{"formula": "HfSiO4", "sg": "F-43m", "xc": "PBEsol", "crystallographic density Dx [g/cm3]": 3.252, "average nearest-neighbor distance ⟨dNN⟩ [Å]": 1.676, "cell length a [Å]": 8.206, "⟨d⟩ from the Hf site to its 4 NNs [Å]": 1.928, "lab value": "HfSiO4 (hafnon, zircon type, I41/amd): density 7 g/cm³"}
{"formula": "Ga₂N₃Y", "sg": "Immm", "xc": "PBE", "crystallographic density Dx [g/cm3]": 6.450, "average nearest-neighbor distance ⟨dNN⟩ [Å]": 2.148, "cell length a [Å]": 3.150, "b-axis lattice constant [Å]": 4.721, "c [Å]": 9.360, "⟨d⟩ from the Ga site to its 6 NNs [Å]": 2.227}
{"formula": "InN₄Sc₃", "sg": "Pm3̄m", "xc": "PBE", "crystallographic density Dx [g/cm3]": 5.313, "average nearest-neighbor distance ⟨dNN⟩ [Å]": 2.286, "cell length a [Å]": 4.572, "⟨d⟩ from the In site to its 6 NNs [Å]": 2.286}
{"formula": "H₆MgPb₂", "sg": "I4/mmm", "xc": "PBEsol", "crystallographic density Dx [g/cm3]": 6.936, "average nearest-neighbor distance ⟨dNN⟩ [Å]": 2.090, "cell length a [Å]": 4.137}
{"formula": "Na₃Se₄YZn", "sg": "P4̄3m", "xc": "PBE", "crystallographic density Dx [g/cm3]": 3.493, "average nearest-neighbor distance ⟨dNN⟩ [Å]": 2.719, "cell length a [Å]": 6.352, "⟨d⟩ from the Zn site to its 4 NNs [Å]": 2.694}
{"formula": "Bi₂Ge₂Se₂Te₃", "sg": "Cm", "xc": "PBEsol", "crystallographic density Dx [g/cm3]": 6.926, "average nearest-neighbor distance ⟨dNN⟩ [Å]": 2.797, "cell length a [Å]": 13.32, "b-axis lattice constant [Å]": 5.935, "c [Å]": 9.321, "β angle of the conventional unit cell [°]": 134.1}
{"formula": "Hg₄SeTe₃", "sg": "P4̄3m", "xc": "LDA", "crystallographic density Dx [g/cm3]": 8.143, "average nearest-neighbor distance ⟨dNN⟩ [Å]": 2.714, "cell length a [Å]": 6.364, "⟨d⟩ from the Hg site to its 4 NNs [Å]": 2.757}
{"formula": "Mg₅S₄Se", "sg": "R3m", "xc": "PBE", "crystallographic density Dx [g/cm3]": 2.295, "average nearest-neighbor distance ⟨dNN⟩ [Å]": 2.474, "cell length a [Å]": 4.065, "c [Å]": 49.85, "⟨d⟩ from the Mg site to its 4 NNs [Å]": 2.491}
{"formula": "antiperovskite tetracobalt nitride", "xc": "PBEsol", "crystallographic density Dx [g/cm3]": 8.394, "average nearest-neighbor distance ⟨dNN⟩ [Å]": 1.987, "cell length a [Å]": 3.669, "average Co-site bond length (first coordination sphere) [Å]": 2.341, "lab value": "a = 3.738 Å"}
{"formula": "AlLa₂MnO₆", "sg": "R3̄", "xc": "PBE", "crystallographic density Dx [g/cm3]": 6.454, "average nearest-neighbor distance ⟨dNN⟩ [Å]": 2.036, "cell length a [Å]": 5.520, "c [Å]": 13.33, "⟨d⟩ from the Al site to its 6 NNs [Å]": 1.923}
{"formula": "4H-germanium", "case": "under an applied pressure of 8 GPa", "xc": "PBEsol", "crystallographic density Dx [g/cm3]": 5.819, "average nearest-neighbor distance ⟨dNN⟩ [Å]": 2.375, "closest interatomic contact involving germanium [Å]": 2.373, "lab value": "Ge (diamond cubic, Fd-3m) at ambient pressure: density 5.323 g/cm³ (293 K)"}
{"formula": "Al₂LuO₆Y", "sg": "I4̄2m", "xc": "PBEsol", "crystallographic density Dx [g/cm3]": 6.942, "average nearest-neighbor distance ⟨dNN⟩ [Å]": 1.954, "cell length a [Å]": 5.174, "c [Å]": 7.395, "⟨d⟩ from the Y site to its 12 NNs [Å]": 2.612}
{"formula": "CN₃Nb₂W₂", "sg": "Cmmm", "xc": "PBEsol", "crystallographic density Dx [g/cm3]": 12.15, "average nearest-neighbor distance ⟨dNN⟩ [Å]": 2.142, "cell length a [Å]": 6.144, "b-axis lattice constant [Å]": 8.706, "c [Å]": 3.106, "⟨d⟩ from the W site to its 6 NNs [Å]": 2.184}
{"formula": "Co₄HfNi₄Zr", "sg": "Cmmm", "xc": "PBEsol", "crystallographic density Dx [g/cm3]": 9.531, "average nearest-neighbor distance ⟨dNN⟩ [Å]": 2.382, "cell length a [Å]": 4.839, "b-axis lattice constant [Å]": 11.00, "c [Å]": 4.845, "⟨d⟩ from the Ni site to its 5 NNs [Å]": 2.337}
{"formula": "Ga4In2N3Sb3", "sg": "Cm", "xc": "r2SCAN", "crystallographic density Dx [g/cm3]": 6.267, "average nearest-neighbor distance ⟨dNN⟩ [Å]": 2.185, "cell length a [Å]": 21.72, "b-axis lattice constant [Å]": 3.302, "c [Å]": 6.924, "β angle of the conventional unit cell [°]": 102.2}
{"formula": "BaO₆SrZr₂", "sg": "I4̄2m", "xc": "PBE", "crystallographic density Dx [g/cm3]": 5.726, "average nearest-neighbor distance ⟨dNN⟩ [Å]": 2.234, "cell length a [Å]": 5.883, "c [Å]": 8.437, "⟨d⟩ from the Ba site to its 4 NNs [Å]": 2.800}
{"formula": "Ga₂P₂Sr", "sg": "P6₃/mmc", "xc": "PBE", "crystallographic density Dx [g/cm3]": 4.191, "average nearest-neighbor distance ⟨dNN⟩ [Å]": 2.590, "cell length a [Å]": 3.942, "c [Å]": 17.02, "⟨d⟩ from the Sr site to its 6 NNs [Å]": 3.063}
{"formula": "AuCuO₂Tl₂", "sg": "C2/m", "xc": "PBEsol", "crystallographic density Dx [g/cm3]": 9.217, "average nearest-neighbor distance ⟨dNN⟩ [Å]": 2.084, "cell length a [Å]": 10.76, "β angle of the conventional unit cell [°]": 103.8, "⟨d⟩ from the Tl site to its 3 NNs [Å]": 2.634}
{"formula": "Nb₂Pd₃Te₈", "sg": "Pbam", "xc": "PBE", "crystallographic density Dx [g/cm3]": 6.750, "average nearest-neighbor distance ⟨dNN⟩ [Å]": 2.669, "cell length a [Å]": 11.80, "b-axis lattice constant [Å]": 16.54, "c [Å]": 3.847, "average Te-site bond length (first coordination sphere) [Å]": 2.740}
{"formula": "CoRu", "sg": "P6₃/mmc", "xc": "r2SCAN", "crystallographic density Dx [g/cm3]": 10.67, "average nearest-neighbor distance ⟨dNN⟩ [Å]": 2.576, "cell length a [Å]": 2.628, "c [Å]": 8.328, "⟨d⟩ from the Ru site to its 12 NNs [Å]": 2.602}
{"formula": "GaN₃Sc₂", "sg": "C2/m", "xc": "PBEsol", "crystallographic density Dx [g/cm3]": 5.240, "average nearest-neighbor distance ⟨dNN⟩ [Å]": 2.173, "cell length a [Å]": 13.66, "b-axis lattice constant [Å]": 3.121, "c [Å]": 6.169, "β angle of the conventional unit cell [°]": 103.5}
{"formula": "indium (In)", "sg": "R3̄m", "xc": "PBE", "crystallographic density Dx [g/cm3]": 6.818, "lab value": "In (distorted ccp, I4/mmm): density 7.31 g/cm³"}
{"formula": "simple cubic tin", "xc": "PBE", "crystallographic density Dx [g/cm3]": 6.752, "average nearest-neighbor distance ⟨dNN⟩ [Å]": 3.079, "cell length a [Å]": 3.079, "⟨d⟩ from the Sn site to its 6 NNs [Å]": 3.079, "lab value": "Sn (white tin, I41/amd): density 7.3 g/cm³ (293 K)"}
{"formula": "In₃N₄Sc", "sg": "P3m1", "xc": "PBEsol", "crystallographic density Dx [g/cm3]": 6.104, "average nearest-neighbor distance ⟨dNN⟩ [Å]": 2.131, "cell length a [Å]": 3.535, "c [Å]": 11.20, "⟨d⟩ from the Sc site to its 4 NNs [Å]": 2.104}